First-principles data

## lead(II,IV) oxide in Pbam, no. 55
HSE06 hybrid DFT results
computed minimum direct band gap: 2.45 eV

## BeAuF4 in I4/mcm, no. 140
r2SCAN+rVV10 results
volume: 13.8 Å³ per atom

## strontium hypophosphite in C2/c, no. 15
r2SCAN+rVV10 results
formation energy from the elements: -1.66 eV per atom

## Ag4(AsO4)Cl in I-4, no. 82
r2SCAN+rVV10 results
density ρ: 6.20 g/cm³
decomposition energy ΔEd (compound minus competing phases): 31 meV atom⁻¹
cohesion energy: 3.56 eV per atom

## Hf2Ta6N7 in Fm-3m
r2SCAN meta-GGA results
formation energy from the elements: -1.29 eV per atom

## cadmium telluromolybdate in P-42_1m, no. 113, start: r²SCAN
GW (G0W0@r2SCAN) results
computed energy band gap: 5.07 eV
lab value: band gap 3.59 eV (tetragonal)

## Ni9O10 in P4/m, no. 83
r2SCAN+U results
net magnetization: 0.00 μ_B/atom

## boron trioxide in Cc, no. 9
r2SCAN, at 300 K with vibrations results
equilibrium volume at 300 K (r2SCAN + phonons): 12.11 Å³ per atom
lab value: B2O3 (P3121): volume 9.05 Å³/atom (diffraction)

## Rb2Sr2Ir2O9 in P-6m2, no. 187
r2SCAN meta-GGA results
volume: 16.0 Å³ per atom

## A15 Nb3Ir
r2SCAN meta-GGA results
net magnetization: 0.00 μ_B/atom

## cristobalite-type phosphorus oxynitride in I2_12_12_1, no. 24
AFQMC on cohesion (with the RPA's size correction) results
auxiliary-field QMC cohesive energy E_coh: 4.94 eV per atom
proportion of the cohesion energy arising from correlation effects: 46 %

## Co3Rh5 in P4/mmm, no. 123
r2SCAN meta-GGA results
formation energy from the elements: 0.03 eV per atom